Simulation summary

Calculations on a Pt-for-Cr substitution in CrIr₃ (Pm-3m) (doped with 25% platinum) with r²SCAN yield an a-axis length of 3.824 Å, a ⟨dNN⟩ (dopant site, 12-fold coordination) of 2.726 Å and a ΔV_atom/V_atom of 1.465 %.
Measurements on MgPt3 (P4/mmm) find a volume of 14.00 Å³/atom (diffraction). Calculations on L12 MgPt₃ with PBEsol yield an average volume per atom of 15.0 Å^3/atom.
With optPBE-vdW, we obtain for the (001) surface of Pd4Au (Immm) (20.8 Å film) a work function Φ of 5.19 eV.
With LDA, we obtain for a neutral As vacancy (site 4 of 6) in In6GaNAs6 (P1) (42-atom cell, from the pure elements) (remark: doubtful: it includes the strain energy of another functional's geometry) a defect formation enthalpy ΔHf of 2.26 eV.
With r²SCAN, we obtain for the (110) ordered W₀.₅Mo₀.₅Pt₂ surface (P4/mmm) (5.8 Å thin film) a mean nearest-neighbour distance of 2.675 Å, a separation of the film's two opposite outermost atomic planes of 3.983 Å and a minimum atomic pair distance r_min of 2.648 Å.
Calculations on the (100) surface of AgCu2Al (Pmmn) (6.4 Å film) with r²SCAN yield a mean nearest-neighbour distance of 2.622 Å, a separation of the film's two opposite outermost atomic planes of 4.551 Å and a minimum atomic pair distance r_min of 2.592 Å.
With PBEsol, we obtain for the (110) surface of V2RhPt3 (Pmm2) (8.7 Å film) a γ_surf of 2.37 J m-2.
Calculations on CoNiCu₄ (Cm) with PBEsol yield a mean density of states in a window of roughly ±0.2 eV centred on EF of 0.840 states/eV per atom, a spin polarization near the Fermi level of -51.34 %, a modulus of rigidity (Hill average) of 68.02 GPa, a Young's modulus (Voigt–Reuss–Hill average) of 181.9 GPa, a maximum site-projected spin moment of 1.526 μ_B and a νH of 0.337.
Calculations on the (101) Ir₈Pt surface (I4/mmm) (6.9 Å thin film) with HSE06 yield a computed band gap Eg of 0.00 eV.
Calculations on the (110) surface of MgScZr2 (Pmm2) (10.3 Å film) with HSE06 yield a mean density of states in a window of roughly ±0.2 eV centred on EF of 0.918 states/eV per atom.
Calculations on a neutral Au vacancy (site 1 of 3) in NiAu₅Cu₆ (Cmmm) (supercell of 36 atoms) with PBEsol yield a mean density of states in a window of roughly ±0.4 eV centred on EF of 0.368 states/eV per atom.
With r2SCAN+D3(BJ)-ATM, we obtain for a neutral Ba vacancy in Ba₂TaAs₃ (Cmcm) (supercell of 24 atoms) a mean density of states in a window of roughly ±0.4 eV centred on EF of 0.193 states/eV per atom.
Calculations on a Cu-for-Ag substitution in LaRhAgGa₂ (Cmme) (1 of 6 replaced) with HSE06 (remark: doubtful: it includes the strain energy of another functional's geometry) yield an energy of substitution of -0.31 eV.
With HSE06, we obtain for the (11-20) ordered Ba₀.₅Sr₀.₅O surface (P-6m2) (3.6 Å thin film) a conduction band minimum below the vacuum level of 1.03 eV.
Calculations on Mn4GaAl (Cmmm) with PBEsol yield a heat of formation of -0.22 eV/atom.
With PET-OMat-S (machine-learned potential), we obtain for MnCo2Bi3S6 (C2/m) a modulus of rigidity (Hill average) of 23.77 GPa, a Young's modulus (Voigt–Reuss–Hill average) of 64.82 GPa, a highest Gamma-point phonon wavenumber of the calculated cell of 347.1 1/cm, an enthalpy of mixing ΔH_mix from the R-3m end members MnBiS₂ and CoBiS₂ of 3.285 meV per atom, a νH of 0.364 and a vL (polycrystal) of 4.072 km s⁻¹.
Calculations on Sc substituting for Ti in TiPtCu4 (F-43m) (1 in 4) with PBEsol+DMFT yield a largest paramagnetic-state d-shell local moment at long times of 0.113 μ_B and a maximum short-time (τ = 0) d-shell moment of 1.652 μ_B.
Calculations on L12 Ni₃Ge with r2SCAN+rVV10 yield a mean density of states in a window of roughly ±0.4 eV centred on EF of 0.655 states/eV per atom.
With PBEsol, we obtain for a Sr-for-La substitution (site 1 of 2) in La₄MnOSe₆ (P6₃mc) (1 of 8 replaced) an energy of substitution of 1.19 eV.
Calculations on a freestanding sheet of YHBrI (P6₃mc) (layer count 1) with r2SCAN+rVV10 yield a computed lowest direct bandgap of 3.948 eV.
Calculations on MgZrSb (P4/nmm) with HSE12+SOC yield a mean density of states in a window of roughly ±0.2 eV centred on EF of 0.193 states/eV per atom.
With PBEsol, we obtain for the (100) WTaAs₃ surface (C2/m) (16.6 Å thin film) a γ_surf of 0.84 J m-2.
With r²SCAN, we obtain for ZrRhAu (I4mm) a heat of formation of -0.73 eV/atom.
With r²SCAN, we obtain for Cr5MoGe2 (P-4m2) a mass density of 8.433 g/cm^3, a mean nearest-neighbour distance of 2.347 Å, an a-axis length of 4.596 Å, a c of 4.673 Å, a mean separation ⟨d⟩ between chromium and its 14 closest neighbors of 2.685 Å and a mean separation ⟨d⟩ between molybdenum and its 14 closest neighbors of 2.692 Å.